DFT results

[PBE0@PBE] cotunnite-type PbF2 (010), 7.7 Å film: computed minimum direct energy gap = 6.446 eV [experiment: bulk PbF2 (Fm-3m): band gap = 5.84 eV (298 K, reflectance)]
[PBE0@PBE] rhombohedral CsGeBr3 in R3m, (11-20) surface, 16.0 Å film: computed Eg = 3.46 eV
[DFT-LDA] SiC in P3m1, trigonal, substitutional molybdenum impurity at the silicon site (site 2 of 5), 1 in 20 (remark: doubtful: it includes the strain energy of another functional's geometry): substitution energy = 4.42 eV
[DFT (PBE)] In2PSb in P3m1, trigonal, substitutional mercury impurity at the indium site (next to 3 P and 1 Sb), 1 in 18: N(E) within ~0.4 eV of EF = 0.107 states/eV per atom
[r2SCAN+rVV10] SnTaSe4 in P2/m, monoclinic, ultrathin sheet, 2 layers: electron work function = 5.47 eV
[DFT (PBE)] MoSeS in P-3m1, trigonal, ultrathin sheet, 1 layer: computed Eg = 1.68 eV [experiment: MoSeS (P3m1): optical gap = 1.68 eV (film, 1 layer, photoluminescence)]
[PET-OMat-S (machine-learned potential)] Bi2O2Se (101) in I4/mmm, tetragonal, 3.7 Å film: γ_surf = 0.29 J/m²
[DFT (PBE)] Sn3Si5Ge8 in Pmm2, orthorhombic, substitutional vanadium impurity at the silicon site (site 3 of 4), 1 in 10 (remark: doubtful): substitution energy = 1.68 eV
[PBE+D3] SiP2 in Pbam, orthorhombic, neutral silicon interstitial, 48-atom cell, P-rich (remark: doubtful: it includes the strain energy of another functional's geometry): defect formation energy = 2.89 eV
[PBE+D3(BJ)] LiZn in Pm-3m, (110) surface, 8.6 Å film: electron work function = 3.23 eV
[DFT (PBEsol)] Pt3S3Te2Se, sheet (remark: doubtful): E_vac − E_CBM = 3.80 eV
[HSE06@PBE] wurtzite AlN (10-10) in P63mc, hexagonal, 8.1 Å film: IP = 6.52 eV [experiment: AlN (P63mc): ionisation energy = 9.5 eV (air-exposed epitaxial film, unchanged after sputter and anneal, synchrotron ARUPS)]
[TPSS] stishovite (SiO2) in P42/mnm, Bi substituting for Si, 1 in 8 (remark: doubtful): net μ_spin per cell = 0.499 μ_B, maximum spin magnetic moment on a single atom = 0.137 μ_B
[DFT-LDA] TiSiO4 (010) in Cmmm, orthorhombic, 9.4 Å film: γ_surf = 1.51 J/m²
[PET-OMat-S (machine-learned potential)] AlGaN2 in P3m1, trigonal: formation energy per atom = -0.98 eV per atom
[DFT-LDA] GeSi4C (010) in Imm2, orthorhombic, 5.4 Å film: electron work function = 4.96 eV
[r2SCAN+D3(BJ)] MoWTe4 in Pmn21, orthorhombic, ultrathin sheet, 1 layer: average nearest-neighbor distance = 2.738 Å, vertical distance between the top and bottom atoms = 4.131 Å, cell length a = 3.476 Å, b lattice parameter = 6.297 Å
[DFT-LDA] wurtzite InSb (11-20) in P63mc, hexagonal, 6.8 Å film: E_vac − E_CBM = 4.53 eV [experiment: InSb (F-43m): electron affinity = 4.59 eV]
[DFT (PBE)] Pb4SeS3 in Pm-3m, cubic: mean atomic volume = 27.9 Å³ per atom
[DFT (PBE)] ZnGaPS in R3m, (11-20) surface, 3.8 Å film (remark: doubtful: it includes the strain energy of another functional's geometry): γ_surf = 0.45 J/m²
[r2SCAN meta-GGA] NbTiSi4 in F222, orthorhombic, substitutional hafnium impurity at the titanium site, 1 in 6: substitution energy = 0.24 eV
[r2SCAN+rVV10] W2Ti (100) in Fmmm, orthorhombic, 6.3 Å film: N(E) within ~0.2 eV of EF = 1.210 states/eV per atom
[DFT (PBE)] W3VZr2Si3 in Amm2, orthorhombic: N(E) within ~0.4 eV of EF = 0.695 states/eV per atom
[DFT (PBE)] Co3Fe3Si2 in R3m, rhombohedral, substitutional arsenic impurity at the silicon site (next to 5 Co and 3 Fe), 25% As: net μ_spin per cell = 22.04 μ_B, maximum spin magnetic moment on a single atom = 2.842 μ_B
[LDA+SOC] TiIrSi2 in Pmc21, (010) surface, 9.3 Å film (remark: doubtful: it includes the strain energy of another functional's geometry): γ_surf = 1.96 J/m²
[HSE06@PBE] Al3Ga3P2As4 in P3m1, trigonal, substitutional indium impurity at the gallium site (site 1 of 3), 1 in 9: computed widest band gap in the vicinity of the Fermi level = 1.673 eV, computed energy separation between the highest filled and lowest empty states = 1.673 eV
[PBE+D3(BJ)] BiSbSe3 in R3m, rhombohedral, ultrathin sheet, 3 layers (remark: doubtful): IP = 5.34 eV
[rev-vdW-DF2] Y6Sc4InGaN12 in C2/m (remark: doubtful: it includes the strain energy of another functional's geometry): mixing enthalpy with respect to P2/m Y3Sc2InN6 and P2/m Y3Sc2GaN6 = 0.927 meV atom⁻¹
[r2SCAN meta-GGA] SnZrSr2O6 in I4/m, tetragonal: mean atomic volume = 13.6 Å³ per atom
[DFT (PBE)] SnHfO4 in Cmmm, orthorhombic, substitutional yttrium impurity at the hafnium site, 1 in 4: cell length a = 6.885 Å, b lattice parameter = 6.986 Å, lattice parameter c = 3.260 Å, doped-site bond distance d_avg, averaged over the 6 nearest neighbours = 2.235 Å, volume change per atom = 3.019 %
[DFT (PBEsol)] InGaN2 in R-3m, (11-20) surface, 7.8 Å film: electron work function = 4.56 eV
[DFT (PBEsol)] SnGe3Se8 in P-4, tetragonal, substitutional silicon impurity at the germanium site (site 1 of 2), 1 in 6: cell length a = 5.827 Å, lattice parameter c = 9.762 Å, doped-site bond distance d_avg, averaged over the 4 nearest neighbours = 2.288 Å, volume change per atom = -0.479 %